Calculated properties

Crystal; Space group; System; experiment; Theory; Result
Hf3PbO (hafnium lead oxide); No. 63; (010) biaxial strain, ε∥ = -3%, ε⊥ = 0; -; r2SCAN meta-GGA; "mean distance to the nearest neighbour 2.365 Å; shortest distance from Hf to its first shell of neighbours 2.191 Å; longest distance from Hf to its first shell of neighbours 2.332 Å"
ordered In2.5Al0.5As0.5P3.5; No. 160; biaxial ε∥ = -1%, (0001) plane; -; OFR2; calculated band gap 0.0 eV
P; No. 166; under uniaxial strain of +2.4% in the [0001] direction, other dimensions fixed; unstrained P (black phosphorus (orthorhombic), Cmce): band gap = 0.33 eV (4.4 K, scanning tunneling spectroscopy); HSE06+D3; "calculated smallest direct gap 4.178 eV; energy relative to the unstrained cell 0.332 meV/atom; uniaxial stress, positive in tension 0.175 GPa"
Ta-Ir-Al compound TaIr3Al2; No. 123; -; -; PET-OMAD-S (machine-learned potential); lowest optical phonon at the zone centre (negative if imaginary) 83.81 cm⁻¹
Mg2Si; Pnma; -1.6% uniaxial strain along [001]; -; r2SCAN meta-GGA; "density of states within about 0.4 eV of the Fermi level 0.153 states/eV per atom; energy relative to the unstrained cell 2.055 meV/atom; uniaxial stress, positive in tension -2.102 GPa"
CTe2; No. 60; at p = 1 GPa; -; HSE06+D3; volume 32 Å³/atom
BiCuRb2Cs3Sb; No. 160; -; -; DFT (PBEsol); calculated band gap 0.7 eV
La2YLi3O6; C2/m; -; -; DFT (PBEsol); hole mass (harmonic mean over directions) 2.284 m_e
Pt-Ni compound Pt4Ni5; No. 139; -; -; optB88-vdW; magnetic moment 0.5 μB/atom
V3Al; Cmcm; -; -; r2SCAN meta-GGA; "density of states within about 0.2 eV of the Fermi level 0.653 states/eV per atom; energy relative to the P63/mmc structure -100.0 meV/atom"
YCuCoGe2 (yttrium copper cobalt germanide); No. 119; -; -; MACE-MPA-0 (machine-learned potential); lowest optical phonon at the zone centre (negative if imaginary) 81.11 cm⁻¹
PtTe; R-3m; +0.75% shear strain between [11-20] and [1-100]; -; TASK; "density of states within about 0.2 eV of the Fermi level 0.413 states/eV per atom; mean Fermi velocity 8.866 10⁵ m/s"